{"formula": "Cu2Fe3Sb(PO4)6", "sg": "P1", "xc": "HSE", "sizes of the largest moments within atomic spheres (Fe) [μB]": 4.06, "sizes of the largest moments within atomic spheres (Cu) [μB]": 0.81}
{"formula": "La3MgAl2O9", "sg": "P-3m1", "xc": "HSE", "sizes of the largest moments within atomic spheres (O) [μB]": 0.14}
{"formula": "Ca2PbVCl8", "sg": "P2/m", "xc": "HSE", "sizes of the largest moments within atomic spheres (V) [μB]": 2.53}
{"formula": "juangodoyite Na2Cu(CO3)2", "xc": "HSE", "sizes of the largest moments within atomic spheres (Cu) [μB]": 0.74}
{"formula": "Fe(AsF3)2(AsF6)2", "sg": "P21/c", "xc": "HSE", "sizes of the largest moments within atomic spheres (Fe) [μB]": 3.50}
{"formula": "ZrSi64", "sg": "P-43m", "xc": "HSE", "sizes of the largest moments within atomic spheres (Zr) [μB]": 0.54}
{"formula": "NaCu4O(PO4)2Cl", "sg": "P21/c", "xc": "HSE", "sizes of the largest moments within atomic spheres (Cu) [μB]": 0.78, "sizes of the largest moments within atomic spheres (O) [μB]": 0.17}
{"formula": "LiMgZnF6", "sg": "P42nm", "xc": "HSE", "sizes of the largest moments within atomic spheres (Zn) [μB]": 0.30, "sizes of the largest moments within atomic spheres (F) [μB]": 0.20}
{"formula": "Cs2AuF6", "sg": "C2/m", "xc": "HSE", "sizes of the largest moments within atomic spheres (Au) [μB]": 0.40, "sizes of the largest moments within atomic spheres (F) [μB]": 0.22}
{"formula": "Pb4Fe3O8Cl", "sg": "P4/mmm", "xc": "HSE", "sizes of the largest moments within atomic spheres (Fe) [μB]": 3.94, "sizes of the largest moments within atomic spheres (O) [μB]": 0.13, "measured": "ordered moment 3.94 μB (for Fe, at 10 K, by neutron diffraction, on a powder)"}
{"formula": "La2CoSnO6", "sg": "C2/m", "xc": "HSE", "sizes of the largest moments within atomic spheres (Co) [μB]": 2.62}
{"formula": "Ni2RhS4", "sg": "Imma", "xc": "HSE", "sizes of the largest moments within atomic spheres (Ni) [μB]": 1.27, "sizes of the largest moments within atomic spheres (S) [μB]": 0.12, "sizes of the largest moments within atomic spheres (Rh) [μB]": 0.11}
{"formula": "Cs2MnVBr6", "sg": "Fm-3m", "xc": "HSE", "sizes of the largest moments within atomic spheres (Mn) [μB]": 4.55, "sizes of the largest moments within atomic spheres (V) [μB]": 2.65}
{"formula": "AlTi4Se4S4", "sg": "F-43m", "xc": "HSE", "sizes of the largest moments within atomic spheres (Ti) [μB]": 0.60}
{"formula": "Na3Fe2(PO4)3", "sg": "C2/c", "xc": "HSE", "sizes of the largest moments within atomic spheres (Fe) [μB]": 4.04}
{"formula": "Na3Tl3VCl8", "sg": "R-3m", "xc": "HSE", "sizes of the largest moments within atomic spheres (V) [μB]": 2.54}
{"formula": "NaPbVCl6", "sg": "P312", "xc": "HSE", "sizes of the largest moments within atomic spheres (V) [μB]": 1.76}
{"formula": "Cu2MgMn4(PO4)6", "sg": "P1", "xc": "HSE", "sizes of the largest moments within atomic spheres (Mn) [μB]": 3.29, "sizes of the largest moments within atomic spheres (Cu) [μB]": 0.79}
{"formula": "AgCoCl4", "sg": "P2/c", "xc": "HSE", "sizes of the largest moments within atomic spheres (Co) [μB]": 2.69, "sizes of the largest moments within atomic spheres (Ag) [μB]": 0.41, "sizes of the largest moments within atomic spheres (Cl) [μB]": 0.18}
{"formula": "C12H11Cl3N3Ru", "sg": "P-1", "xc": "HSE", "sizes of the largest moments within atomic spheres (Ru) [μB]": 0.62}
{"formula": "perovskite GdCoO3", "xc": "HSE", "sizes of the largest moments within atomic spheres (Gd) [μB]": 6.87, "measured": "ordered moment 7 μB (for Gd)"}
{"formula": "Cs2TcP2", "sg": "Ibam", "xc": "HSE", "sizes of the largest moments within atomic spheres (Tc) [μB]": 0.28}
{"formula": "AgPtIrO6", "sg": "P-31c", "xc": "HSE", "sizes of the largest moments within atomic spheres (Ir) [μB]": 0.95, "sizes of the largest moments within atomic spheres (O) [μB]": 0.28, "sizes of the largest moments within atomic spheres (Pt) [μB]": 0.14}
{"formula": "ZnFeSnO4", "sg": "P4122", "xc": "HSE", "sizes of the largest moments within atomic spheres (Fe) [μB]": 3.35}